crystal  symmetry  case  method  result  observed
LiCuMnS₂  Fdd2, orthorhombic  -  r2SCAN  magnetization M 0.00 μ_B/atom  -
MnBr  R-3m, rhombohedral  transition: Néel  PBE force theorem  Curie-Weiss temperature Θ_CW from force-theorem exchange parameters -439 K; magnon bandwidth from the magnetic force theorem 85 meV; spin-wave velocity c from force-theorem calculations 23.6 km/s  -
CsAg₂AuTe₂  P1, triclinic  -  rev-vdW-DF2  ΔH_f -0.35 eV per atom  -
LiPa₃Sb₅  P6₃/mcm, hexagonal  ISPIN = 1  r2SCAN+rVV10  V/N 24.7 Å^3/atom  -
NiAs-type CoSe  P6₃/mmc, hexagonal  -  r2SCAN  largest local moment 1.54 Bohr magnetons; saturation magnetic polarisation J_s 0.53 T; unsigned degree of spin polarisation at E_F 6 %; energy of the lowest non-ferromagnetic order relative to the ferromagnetic state 13 meV per magnetic atom  -
chalcopyrite AgInSe2  I-42d  -  HSE06  V/N 28.3 Å^3/atom  volume = 27.00 Å³/atom (diffraction)
Fe3BO6  Pnma  -  r2SCAN+U  V/N 9.6 Å^3/atom  volume = 9.60 Å³/atom (diffraction)
TlFeCl₃  Cmmm, orthorhombic  transition: Néel  r2SCAN+U linear response, Monte Carlo  Néel temperature from linear-response theory 152 K  -